Benchmark for SrBi6O4(PO4)4 (P-1)

Volume. Calculations give 13.73 Å³/atom with r2SCAN. In the lab it is 13.59 Å³/atom (293 K, diffraction).